Ga4Al2N4SbP (Cm, #8) was studied in HSE06, where its calculated energy band gap equals 0.00 eV.

Within HSE06, LaRhPoO6 (P312, #149) is found to have a density of 7.074 g/cm^3, an average nearest-neighbour interatomic distance of 2.065 Å, a lattice parameter a of 5.335 Å, a lattice parameter c of 5.207 Å and an average nearest-neighbor distance at the 6-coordinate Rh site of 2.012 Å.

Within HSE06+D3(BJ), BiSbS2F2 (Pmn2_1, #31) is found to have a calculated E_g (direct) of 2.478 eV.

ScAl2Si (I4/mmm) was studied in r2SCAN, where its mean density of states in a window of roughly ±0.2 eV centred on E_F equals 0.280 states/eV per atom, its ⟨v_F⟩ equals 7.947 10⁵ m/s, its direction-averaged ω_p equals 5.707 eV, its unscreened plasma energy in the basal plane equals 5.769 eV, its bare c-axis plasma frequency ω_p,c equals 5.581 eV and its (ρλ)_avg over directions equals 13.84 10⁻¹⁶ Ω m².

TiIrCoGe (I-4m2, #119) was studied in PBEsol, where its lowest zone-center optical phonon frequency (negative if imaginary) equals 117.9 cm-1.

As measured, InPS4 (I-4) has a band gap of 3.44 eV. Within evGW0@r2SCAN, InPS4 (I222) is found to have a calculated E_g (direct) of 4.119 eV.

ordered Cd0.25Zn0.75Se0.25Te0.5S0.25 (Pm, #6) was studied in HSE06, where its ΔH_f equals -0.70 eV atom⁻¹.

TiHfNiAu (P4mm, #99) was studied in SevenNet-l3i5 (machine-learned potential), where its bulk modulus K equals 136 GPa.

Within HSE06, ordered Ag2AuTa0.5Nb0.5S4 (P-4m2, #115) (biaxial ε_∥ = -2%, (001) plane) is found to have a lowest zone-center optical phonon frequency (negative if imaginary) of 15.56 cm-1.

Within GLLB-SC, Sr2SSe (P4/mmm) is found to have a calculated E_g (direct) of 4.675 eV.

Ag2ZnSiSe4 (I-4) was studied in LDA, where its ΔH_f equals -0.34 eV atom⁻¹.

Within HSE06, CaMgSc4In6 (C2/m, #12) is found to have a ΔH_f of -0.38 eV atom⁻¹.